Simulation summary

* Pt2RbKCs2C4 [No. 8], -3% biaxial strain in the (010) plane: vdW-DF3-opt1 theoretical bandgap 1.0 eV
* WGa2 [Cmcm], on the lattice of WAl2: MACE-MPA-0 (machine-learned potential) (remark: without LO-TO splitting) highest-frequency Γ mode without LO–TO splitting 246 cm^-1
* TiNb3Mo2C3 (titanium niobium molybdenum carbide) [No. 156]: MACE-MPA-0 (machine-learned potential) frequency of the lowest Γ-point optical mode (negative values denote imaginary frequencies) 44.63 cm^-1
* CdZnHgMgTe4 [No. 8], -3% biaxial strain in the (010) plane: SevenNet-l3i5 (machine-learned potential) V/N 33 Å³/atom
* In3Ga2Al2As7 (indium gallium aluminum arsenide) [No. 119]: hybrid DFT (HSE06) (remark: without LO-TO splitting) highest-frequency Γ mode without LO–TO splitting 376 cm^-1
* AuSnSb (gold tin antimonide) [No. 216]: MGGAC (remark: doubtful) density of electronic states g(E) within roughly 0.4 eV on either side of the Fermi level 0.301 states/eV per atom
* PdAgO2 (palladium silver oxide) [No. 47]: DFT (LDA) density of electronic states g(E) within roughly 0.2 eV on either side of the Fermi level 0.441 states/eV per atom, average electron speed at the Fermi level 3.233 10⁵ m/s
* LiSr2AgO4 [P4/mmm]: DFT (r2SCAN) cell parameter a 5.711 Å, c-axis lattice parameter 3.395 Å, crystal density 5.309 g/cm3, average nearest-neighbor distance ⟨dNN⟩ 2.168 Å
* Mn-Pt compound MnPt5 [No. 65], +1% biaxial strain in the (010) plane: r²SCAN+rVV10 magnetic moment 0.9 μ_B/atom
* LiZn2ScSe4 (lithium zinc scandium selenide) [No. 121]: MACE-MPA-0 (machine-learned potential) VRH shear modulus G 14.72 GPa, polycrystalline Young's modulus (Hill) 39.41 GPa, C11 50.96 GPa, C12 34.94 GPa, C13 34.54 GPa, C33 56.74 GPa
* AgLi2PO4 [No. 121]: PET-MAD-S 1.6 (machine-learned potential) V/N 11 Å³/atom
* TlRb2NO4 [No. 44]: DFT (LDA) theoretical direct band gap 2.971 eV
* Cu-Au-In compound Cu2AuIn [No. 123]: MACE-MPA-0 (machine-learned potential) heat of formation 0.0 eV per atom
* cadmium metasilicate (CdSiO3) [No. 148]: DFT (LDA) V/N 10 Å³/atom; vs experiment: CdSiO3 (P21/c): volume = 12.62 Å³/atom (293 K, diffraction)
* YNbSe4 [I41/a]: DFT (r2SCAN) (remark: doubtful) static relative permittivity 24
* Hf-Nb-W-Al compound Hf4NbWAl6 [No. 12]: DFT (PBEsol) (remark: without LO-TO splitting) highest-frequency Γ mode without LO–TO splitting 321 cm^-1
* La-Pd-Zn compound LaPd4Zn [No. 65], -4.5% biaxial strain in the (100) plane, other dimensions held: TM density of electronic states g(E) within roughly 0.2 eV on either side of the Fermi level 0.368 states/eV per atom, E_strain 85.46 meV atom⁻¹, average in-plane stress (tensile positive) -18.83 GPa
* Ti2MoAlC2 (titanium molybdenum aluminum carbide) [No. 156]: DFT (PBEsol) heat of formation -0.7 eV per atom
* Ti2CO [I41/amd]: DFT (PBEsol) density of electronic states g(E) within roughly 0.2 eV on either side of the Fermi level 0.379 states/eV per atom, VRH shear modulus G 167.8 GPa, polycrystalline Young's modulus (Hill) 409.6 GPa, C11 572.0 GPa, C12 114.0 GPa, C13 104.6 GPa
* AgAlSe2 [P42/m]: TASK theoretical bandgap 4.0 eV; vs experiment: AgAlSe2 (chalcopyrite, I-42d): band gap = 2.55 eV
* Cu-Pt compound CuPt4 [No. 87], +1.6% biaxial strain in the (001) plane, other dimensions held: PET-MAD-S 1.6 (machine-learned potential) (remark: without LO-TO splitting) highest-frequency Γ mode without LO–TO splitting 163 cm^-1
* Sn2Pb2S3Se [No. 166]: hybrid DFT (HSE06) theoretical bandgap 0.2 eV
* WN [Pm-3m], -1% biaxial strain in the (001) plane: DFT (LDA) V/N 11 Å³/atom; vs experiment: unstrained WN (P-6m2): volume = 10.23 Å³/atom (diffraction)
* Cd3HgSb4As4 [R3m], +3% biaxial strain in the (0001) plane: CHGNet 0.3.0 (machine-learned potential) (remark: doubtful: it relaxed to a cell whose proportions differ from the given one's by over 8%; without LO-TO splitting) highest-frequency Γ mode without LO–TO splitting 139 cm^-1
* Ir-Rh-Pt compound IrRh2Pt [No. 119]: WC (remark: doubtful: it includes the strain energy of another functional's geometry) heat of formation 0.0 eV per atom
* Ti-Fe-Al compound Ti3FeAl4 [No. 123], on the lattice of Mn3FeAl4: DFT (r2SCAN) (remark: doubtful: it relaxed to a cell whose proportions differ from the given one's by over 8%; without LO-TO splitting) highest-frequency Γ mode without LO–TO splitting 473 cm^-1
* Cd-La-Zn-In compound CdLaZnIn2 [No. 107]: WC theoretical bandgap 0.0 eV
* ScSnTe [P4/nmm]: PET-OMat-S (machine-learned potential) frequency of the lowest Γ-point optical mode (negative values denote imaginary frequencies) 28.35 cm^-1
* strontium hexafluorogermanate (SrGeF6) [No. 148]: PET-MAD-S 1.6 (machine-learned potential) V/N 15 Å³/atom
* Be-Ir-In compound Be4IrIn [No. 216]: CAM-B3LYP theoretical direct band gap 3.410 eV
* Ag-Pt-Cu-Al compound Ag3PtCu2Al2 [No. 69]: DFT (r2SCAN) heat of formation -0.2 eV per atom
* CaPbTe2 (calcium lead telluride) [No. 123]: DFT (r2SCAN) V/N 34 Å³/atom